Computed values

Sc3GaN4 [I4/mmm]; PET-OMat-S (machine-learned potential); volume 11.2 Å³/atom
Sn2Si6Ge5C3 [C2]; DFT (PBE); volume 18.7 Å³/atom
zinc-blende AlAs; r2SCAN+D3(BJ); volume 22.6 Å³/atom; vs experimental value: volume = 22.67 Å³/atom (diffraction)
monoclinic Ga₃N₄Y [Pm, #6]; DFT (PBE); volume 13.3 Å³/atom
monoclinic CdMgO₈Si₂Zn₂ [C2/m, #12]; DFT (PBEsol); volume 10.2 Å³/atom
normal spinel Mg2SnO4 [Fd-3m]; MACE-MPA-0 (machine-learned potential); volume 11.6 Å³/atom
Sc3InAlGaN6 [Cm]; DFT (r2SCAN); volume 10.8 Å³/atom
1T-NiTe2 [P-3m1]; PET-OMat-S (machine-learned potential); volume 22.8 Å³/atom; vs experimental value: volume = 22.94 Å³/atom (diffraction)
orthorhombic As₂GaIn₂Sb [Imm2, #44]; DFT (PBEsol); volume 28.3 Å³/atom
Ta2NbC3 [Immm]; DFT (PBEsol); volume 11.0 Å³/atom
tetragonal AsLi₂PZn₂ [P-4m2, #115]; MACE-MPA-0 (machine-learned potential); volume 16.8 Å³/atom
AuCu I; DFT (PBEsol); volume 14.2 Å³/atom; vs experimental value: volume = 14.39 Å³/atom (diffraction)
monoclinic S₂SnSr [P2₁/c, #14]; PET-OMat-S (machine-learned potential); volume 27.5 Å³/atom
rhombohedral Al₃BiO₆ [R3, #146]; SCAN; volume 9.9 Å³/atom
trigonal AsCa₂Cl [P3m1, #156]; MS2; volume 30.2 Å³/atom
ThCr2Si2-type BaRu2As2 [I4/mmm]; DFT (PBE); volume 21.8 Å³/atom
orthorhombic NbO₇Y₃ [Cmcm, #63]; DFT-LDA; volume 12.3 Å³/atom
ZrTi4N5 [I4/m]; CHGNet 0.3.0 (machine-learned potential); volume 10.2 Å³/atom
Ti3MoN2 [Imm2]; DFT (r2SCAN); volume 12.5 Å³/atom
hexagonal N₆Nb₂Ta₃V [P-6, #174]; PET-OMat-S (machine-learned potential); volume 11.3 Å³/atom
zinc-blende InSb; DFT (PBEsol); volume 34.3 Å³/atom; vs experimental value: volume = 34.12 Å³/atom (diffraction)
tetragonal AuSn₃ [P4/mmm, #123]; PET-MAD-S 1.6 (machine-learned potential); volume 26.3 Å³/atom
monoclinic CSi [Pm, #6]; DFT (PBE); volume 11.0 Å³/atom; vs experimental value: CSi (R3m): volume = 10.33 Å³/atom (diffraction)
trigonal Al₂Pb [P-3m1, #164]; MACE-MPA-0 (machine-learned potential); volume 22.9 Å³/atom